* KAuF6 (R-3), on the lattice of RbAuF6: r2SCAN meta-GGA mean NN distance 2.040 Å, average nearest-neighbor distance at the 12-coordinate K site 2.988 Å
* V4WRu (Cmmm): HSE06 hybrid DFT lowest zone-center optical phonon frequency (negative if imaginary) 176.9 cm^-1
* O2Sc (C2/m): MGGAC computed VBM–CBM gap 4.19 eV
* Al5Ge3Sr2 (P-4m2): DFT (PBEsol) volume per atom 21.9 Å³ per atom
* AgAl3As2Te2 (P-4m2), (100) in-plane biaxial strain of -1.6%: DFT (PBEsol) (remark: without LO-TO splitting) ω_max(Γ) 373 cm^-1
* L11 PdPt (R-3m): DFT-LDA in-plane ρλ product 4.165 10⁻¹⁶ Ω m², ρλ along the c-axis 4.784 10⁻¹⁶ Ω m²
* CuNb2Sb3 (P-4m2), [001] axis strained uniaxially by +0.75%: r2SCAN meta-GGA lattice constant a 3.754 Å, cell length c 8.472 Å, mass density 8.549 g cm⁻³, mean NN distance 2.789 Å, minimum first-shell distance around Nb 2.856 Å, maximum distance from Nb to its first-shell neighbors 3.028 Å
* Al2O4Sr (C2), +1.5% biaxial strain in (010), no Poisson relaxation: r2SCAN+D4 computed VBM–CBM gap 4.68 eV; vs expt.: unstrained Al2O4Sr (P21): optical gap 6.5 eV (onset of fundamental absorption in VUV spectra)
* ordered Hg0.75Mg0.25S0.25Se0.75 (Pm): DFT-LDA formation enthalpy -0.47 eV atom⁻¹
* Zr2PtPdAl2 (P-6m2): mBEEF volume per atom 16.9 Å³ per atom
* ordered W0.5Mo0.5O3 (R3m), at 2 GPa: HSE06 hybrid DFT lowest zone-center optical phonon frequency (negative if imaginary) -46.61 cm^-1
* YFe2GeSi (I4mm), +1.5% biaxial strain in the (001) plane: mBEEF (remark: doubtful: it relaxed to a cell whose proportions differ from the given one's by over 8%) volume per atom 16.2 Å³ per atom